Calculated properties

Task: estimate the PET-MAD-S 1.6+D3(BJ) (machine-learned potential) result for tetradymite-type Sb2SeTe2 (+3% uniaxial strain along [11-20], other dimensions held).
Answer: lowest zone-center optical phonon frequency (negative if imaginary) 40.73 cm-1

Q: What does PBEsol give for In4B4As3Sb5 (space group Pmm2)?
A: The atomic volume is 23.4 Å^3/atom.

Task: estimate the PBE result for CsSnI2Br (space group P4/mmm, no. 123) (+2.4% biaxial strain in the (001) plane) (remark: doubtful).
Answer: strain energy per atom 6.213 meV/atom

Q: What does PBEsol give for YInSc2O6 (space group R32) (at 8 GPa)?
A: The lattice constant a is 5.500 Å, the cell length c is 13.35 Å, the mass density is 5.550 g/cm3, the average nearest-neighbor distance is 2.044 Å, the minimum distance from Y to its nearest neighbors is 2.124 Å and the longest Y bond length in the first coordination shell is 2.124 Å.

Task: estimate the PBEsol result for ordered Hg0.5Zn0.5S (space group P3m1, no. 156) (-1% biaxial strain in the (11-20) plane).
Answer: calculated bandgap energy 0.40 eV

Task: estimate the PBEsol result for D019 V3Sn (space group P63/mmc, no. 194).
Answer: atomic volume 15.0 Å^3/atom
In the lab, V3Sn (P63/mmc) shows a volume of 15.99 Å³/atom (diffraction).

Task: estimate the PBEsol result for CuCo2Ni (space group P3m1, no. 156) (on the lattice of IrCo2Ni).
Answer: Fermi velocity averaged over the Fermi surface 3.363 10⁵ m/s and largest atomic spin magnetic moment 1.804 μB

Q: What does PET-OMat-S (machine-learned potential) give for InGa4N2Sb3 (space group R3m, no. 160)?
A: The lowest zone-center optical phonon frequency (negative if imaginary) is 19.95 cm-1.

Q: What does PET-OMat-S+D3(BJ) (machine-learned potential) give for InN (remark: without LO-TO splitting)?
A: The highest phonon wavenumber at q = 0 (without LO–TO splitting) is 555 cm-1.
Measurements on InN (F-43m) find a highest zone-centre phonon of 457 cm⁻¹ (film, Raman scattering).

Q: What does r²SCAN give for NaMnP (space group P4/nmm, no. 129)?
A: The mean density of states in a window of roughly ±0.2 eV centred on EF is 0.550 states/eV per atom, the spin polarization near the Fermi level is -23.19 % and the largest atomic spin magnetic moment is 2.406 μB.
Measurements on it find an ordered moment of 3.63 μB (for Mn, at 15 K, by neutron diffraction).

Q: What does PBE give for Pb6SSe2Te3 (space group C2)?
A: The lattice constant a is 7.791 Å, the lattice parameter b is 13.61 Å, the cell length c is 7.797 Å, the mass density is 7.747 g/cm3, the average nearest-neighbor distance is 3.042 Å and the conventional unit-cell parameter β is 109.6 deg.

Q: What does r²SCAN give for GaAlNSb (space group Pmm2)?
A: The mean density of states in a window of roughly ±0.2 eV centred on EF is 0.291 states/eV per atom and the Fermi velocity averaged over the Fermi surface is 8.105 10⁵ m/s.

Task: estimate the PBEsol result for ordered Mg0.5Zn0.5O (space group Cm, no. 8) (-3% biaxial strain in the (001) plane).
Answer: lattice constant a 16.36 Å, lattice parameter b 3.170 Å, cell length c 5.322 Å, mass density 4.392 g/cm3, average nearest-neighbor distance 1.949 Å and minimum distance from O to its nearest neighbors 1.938 Å

Q: What does Stillinger-Weber (force field) give for a 2D sheet of WSSe (-1% biaxial strain in its plane)?
A: The strain energy per atom is 2.885 meV/atom and the average in-plane stress (tensile positive) is -1.584 N/m.

Q: What does PBEsol give for PbCaNb2O6 (space group P4/mmm, no. 123)?
A: The E_f is -2.44 eV atom⁻¹.

Task: estimate the LDA result for Al.
Answer: elastic tensor component C44 37.95 GPa
In the lab, Al (Fm-3m) shows a C44 of 28.3 GPa (at room temperature, on a single crystal).

Q: What does PET-MAD-S 1.6 (machine-learned potential) give for RuPtNi2Si4 (space group Pm, no. 6) (+3% uniaxial strain along [100])?
A: The atomic volume is 13.2 Å^3/atom.

Task: estimate the r²SCAN result for trigonal Te (-1.5% uniaxial strain along [11-20]).
Answer: strain energy per atom 0.361 meV/atom and axial stress under uniaxial loading (tensile positive) -0.205 GPa

Q: What does r²SCAN give for Na2Hf3Cl8 (space group R3m) (+4.5% biaxial strain in the (11-20) plane)?
A: The calculated bandgap energy is 0.44 eV.

Q: What does LDA give for rock-salt AlP?
A: The mean density of states in a window of roughly ±0.2 eV centred on EF is 0.337 states/eV per atom, the Fermi velocity averaged over the Fermi surface is 6.625 10⁵ m/s and the ΔE relative to the WZ phase is 218.1 meV/atom.

Q: What does PBE+D3(BJ) give for W3MoS4Se4 (space group Pm, no. 6) (-1.5% uniaxial strain along [010]) (remark: doubtful)?
A: The effective mass of electrons is 0.60 m_e.

Task: estimate the PBEsol result for HfSnS4 (space group Cmmm, no. 65) (-0.75% uniaxial strain along [100]).
Answer: lattice constant a 8.393 Å, lattice parameter b 8.580 Å, cell length c 3.737 Å, mass density 5.251 g/cm3, average nearest-neighbor distance 2.500 Å and minimum distance from S to its nearest neighbors 2.498 Å

Task: estimate the PBE result for Ta2Mo4CN5 (space group P3m1, no. 156) (+2% biaxial strain in the (0001) plane, other dimensions held).
Answer: average nearest-neighbor distance 2.214 Å, minimum distance from Ta to its nearest neighbors 2.229 Å and longest Ta bond length in the first coordination shell 2.264 Å

Q: What does PBE give for In4GaSb5 (space group Imm2) (-2.4% uniaxial strain along [001])?
A: The strain energy per atom is 2.308 meV/atom and the axial stress under uniaxial loading (tensile positive) is -0.858 GPa.